Task: estimate the HSE06+BSE result for RbLi2CuSe2 (I4mm, #107).
Answer: median of the energy distribution of optical transitions 5.288 eV

Q: What does HSEsol give for ordered Zn0.5Cd0.5Ti2O5 (Amm2, #38)?
A: The average volume per atom is 14 Å^3/atom.

Task: estimate the SevenNet-l3i5 (machine-learned potential) result for TiCo4Pt (F-43m).
Answer: average volume per atom 12 Å^3/atom

Task: estimate the PBEsol+D3(BJ) result for CdIn2Te4 (I4/m) (remark: without LO-TO splitting).
Answer: highest optical phonon frequency at Γ 202 cm-1
When CdIn2Te4 (I-42m) is measured, the highest zone-centre phonon is 169 cm⁻¹ (infrared reflectivity).

Q: What does DFT (PBEsol) give for CuAgZnSiSTe3 (P1) (+0.8% biaxial strain in the (001) plane) (remark: without LO-TO splitting)?
A: The highest optical phonon frequency at Γ is 416 cm-1.

Task: estimate the HSE06 hybrid DFT result for Ca3AuN (Pm-3m, #221) (uniaxial [001] strain of -2.4%).
Answer: minimum optical phonon frequency ω_min at the Γ point (imaginary modes negative) 72.19 cm-1

Task: estimate the MACE-MPA-0 (machine-learned potential) result for LaIn2O4I (P4/mmm).
Answer: minimum optical phonon frequency ω_min at the Γ point (imaginary modes negative) -61.89 cm-1

Q: What does r2SCAN+rVV10 give for ZrMoSe3Te (P3m1, #156) (-0.5% equibiaxial strain in (0001)) (remark: without LO-TO splitting)?
A: The highest optical phonon frequency at Γ is 329 cm-1.

Q: What does DFT (PBEsol) give for Ga2Si2O7 (C2/m, #12)?
A: The average high-frequency dielectric constant is 3.499 and the directionally averaged long-wavelength refractive index is 1.871.

Task: estimate the SCAN0 result for Au2Ga2Se3Te (C2).
Answer: calculated lowest direct bandgap 1.473 eV

Task: estimate the r2SCAN meta-GGA result for CaPbF6 (Fm-3m, #225) (at 4 GPa).
Answer: average volume per atom 19 Å^3/atom

Task: estimate the r2SCAN meta-GGA result for CuAu2InSb2 (P-4m2, #115).
Answer: formation energy 0.0 eV/atom

Q: What does r2SCAN+D3(BJ) give for AsNS2F6 (C2/m) (at 0.5 GPa) (remark: without LO-TO splitting)?
A: The highest optical phonon frequency at Γ is 1555 cm-1.

Task: estimate the DFT-LDA result for MnZrF6 (R-3, #148) (remark: doubtful).
Answer: CBM effective mass 1.68 mₑ

Task: estimate the DFT-LDA result for Sc3AgAl2 (P4/mmm, #123).
Answer: formation energy -0.4 eV/atom

Q: What does optB88-vdW give for ordered AlSBr0.5I0.5 (Pmm2, #25) (remark: doubtful)?
A: The direction-averaged hole mass mh (harmonic mean) is 0.509 mₑ.

Task: estimate the optPBE-vdW result for LuPd2Sn (Fm-3m) (+2.25% shear strain between [001] and [110]).
Answer: density of states within about 0.2 eV of the Fermi energy 0.458 states/eV per atom, Fermi velocity averaged over the Fermi surface 5.759 10⁵ m/s, direction-averaged Drude plasma frequency 4.880 eV, product of resistivity and electron mean free path, averaged over directions 13.56 10⁻¹⁶ Ω m², E_strained − E_unstrained 0.996 meV per atom and shear stress 0.798 GPa

Task: estimate the HSE06 hybrid DFT result for TaRu5Si4 (P4/mmm) (remark: doubtful).
Answer: density of states within about 0.2 eV of the Fermi energy 0.296 states/eV per atom

Q: What does DFT (PBEsol) give for Ag2ZnSiS4 (I-42m)?
A: The CBM effective mass is 0.19 mₑ.

Task: estimate the MGGAC result for CsLiS (P-6m2, #187).
Answer: calculated band-gap energy 3.5 eV

Q: What does PBEsol+D3(BJ) give for body-centered tetragonal In (+2% [001] uniaxial strain, lateral dimensions fixed)?
A: The density of states within about 0.2 eV of the Fermi energy is 0.415 states/eV per atom, the Fermi velocity averaged over the Fermi surface is 15.82 10⁵ m/s, the direction-averaged Drude plasma frequency is 10.77 eV, the intraband plasma frequency ωp (E ∥ ab) is 10.61 eV, the c-axis Drude plasma frequency is 11.06 eV and the product of resistivity and electron mean free path, averaged over directions is 7.127 10⁻¹⁶ Ω m².
In experiments on unstrained In (I4/mmm), the plasma energy is 10.9 eV (unrestricted Drude plus two-Lorentz fit).

Q: What does r2SCAN meta-GGA give for ordered Cd0.8Zn0.2Se0.2Te0.8 (I-4m2, #119) (-2.25% equibiaxial strain in (001))?
A: The minimum optical phonon frequency ω_min at the Γ point (imaginary modes negative) is 28.13 cm-1.

Task: estimate the r2SCAN meta-GGA result for BaSrMgTe3 (Cmcm, #63) (lattice parameters set to BaCaMgTe3 values).
Answer: mean nearest-neighbour (NN) spacing 2.969 angstrom and average distance from the Sr site to its 6 nearest neighbors 3.262 angstrom

Task: estimate the r2SCAN meta-GGA result for Ca4Au2AsP (P2/m).
Answer: calculated lowest direct bandgap 0.325 eV

Task: estimate the mBEEF result for Pd2AsTe (P-6m2, #187).
Answer: formation energy -0.4 eV/atom

Q: What does GFN1-xTB (tight binding) give for ordered W0.5Mo0.5S1.5Se0.5 (Cm, #8) (remark: doubtful: it relaxed to a cell whose proportions differ from the given one's by over 8%)?
A: The average volume per atom is 18 Å^3/atom.

Q: What does DFT (PBEsol) give for MgInGaO4 (R3m, #160) (-3% equibiaxial strain in (0001))?
A: The E_strained − E_unstrained is 20.33 meV per atom and the average in-plane stress (tensile positive) is -9.343 GPa.

Task: estimate the optB88-vdW result for W4Nb3 (I4/mmm, #139).
Answer: density of states within about 0.2 eV of the Fermi energy 0.504 states/eV per atom

Task: estimate the DFT (PBEsol) result for Na3Ag2AuF6 (C2/m, #12).
Answer: incompressibility 40 GPa

Task: estimate the r2SCAN meta-GGA result for AuSiAs (R3m, #160) (+3% [11-20] uniaxial strain, lateral dimensions fixed).
Answer: E_strained − E_unstrained 6.666 meV per atom and σ (uniaxial, tension positive) 3.039 GPa

Task: estimate the r2SCAN meta-GGA result for Ru2Rh (I4/mmm).
Answer: density 12.42 g/cm3, mean nearest-neighbour (NN) spacing 2.643 angstrom, lattice constant a 2.677 angstrom, cell parameter along the c axis 11.38 angstrom and average distance from the Rh site to its 12 nearest neighbors 2.697 angstrom

Task: estimate the r2SCAN meta-GGA result for LiYSSe (R3m, #160).
Answer: direction-averaged hole mass mh (harmonic mean) 0.847 mₑ